DFT results

Cu$_3$Se$_2$Br in Cc was studied in r²SCAN, where its mean atomic volume equals 21.1 Å^3/atom.
Within r²SCAN, Cs$_3$Ag(SeO$_4$)$_2$ in P$\bar{3}$m1 is found to have a mean atomic volume of 19.6 Å^3/atom.
potassium calcium neptunium oxide (KCa$_2$NpO$_6$) in R3 was studied in r²SCAN, where its mean atomic volume equals 15.8 Å^3/atom.
C18H12N6 in P-1 was studied in r2SCAN+rVV10, where its mean atomic volume equals 9.4 Å^3/atom.
Within r²SCAN, CsLa(SO$_4$)$_2$ in P$\bar{3}$ is found to have a mean atomic volume of 18.9 Å^3/atom. When CsLa(SO4)2 (P21/c) is measured, the volume is 15.53 Å³/atom (diffraction).
Within r²SCAN, the Mg-Zn-In compound Mg$_3$Zn$_2$In in Cmmm is found to have a mean atomic volume of 19.2 Å^3/atom.
La$_4$Ti$_9$Si$_4$O$_{30}$ in C2/m was studied in r2SCAN+U, where its mean atomic volume equals 11.8 Å^3/atom.
the Ta-Mo-Mn compound Ta$_4$Mo$_3$Mn in P4/mmm was studied in r²SCAN, where its mean atomic volume equals 16.1 Å^3/atom.
Within r2SCAN+U, rubidium molybdenum fluoride (Rb$_3$MoF$_6$) in P2$_1$/c is found to have a mean atomic volume of 19.6 Å^3/atom.
the V-Pt-Ga compound V$_6$PtGa in Amm2 was studied in r²SCAN, where its mean atomic volume equals 13.7 Å^3/atom.
Mg2TiCo5B2 in P4/mbm was studied in r²SCAN, where its mean atomic volume equals 10.8 Å^3/atom.
Mn(SO4)F in P-1 was studied in r2SCAN+U, where its mean atomic volume equals 12.2 Å^3/atom.
Ni2PtSn in Fm-3m was studied in r²SCAN, where its mean atomic volume equals 13.8 Å^3/atom.
Within r²SCAN, the Sc-Ir-Zn compound ScIr$_2$Zn in P4/mmm is found to have a mean atomic volume of 14.9 Å^3/atom.
titanium tin bismuth nitride (Ti$_4$SnBiN$_2$) in P$\bar{6}$m2 was studied in r²SCAN, where its mean atomic volume equals 15.0 Å^3/atom.
thallium magnesium indium bromide (TlMgIn$_2$Br$_5$) in Cmc2$_1$ was studied in r2SCAN+rVV10, where its mean atomic volume equals 33.2 Å^3/atom.
VFe4Pd5 in P4/mmm was studied in r²SCAN, where its mean atomic volume equals 13.7 Å^3/atom.
Within r2SCAN+U, zinc manganese fluoride (ZnMnF$_5$) in P2$_1$/c is found to have a mean atomic volume of 12.3 Å^3/atom.
Within r²SCAN, the Sr-Mg-Ag-Au compound SrMgAgAu in R3m is found to have a mean atomic volume of 25.4 Å^3/atom.
Within r2SCAN+rVV10, lithium scandium bromide (Li$_3$ScBr$_6$) in C2 is found to have a mean atomic volume of 24.2 Å^3/atom.
lithium calcium platinum oxide (Li$_3$Ca$_2$PtO$_6$) in C2/m was studied in r²SCAN, where its mean atomic volume equals 11.2 Å^3/atom.
Within r²SCAN, indium aluminum oxide (InAlO$_3$) in R$\bar{3}$ is found to have a mean atomic volume of 10.5 Å^3/atom.
Within r²SCAN, BaPbBr$_2$F$_2$ in P4mm is found to have a mean atomic volume of 23.9 Å^3/atom.
the Hf-V-Ga compound Hf$_2$VGa$_2$ in P4/mbm was studied in r²SCAN, where its mean atomic volume equals 17.8 Å^3/atom.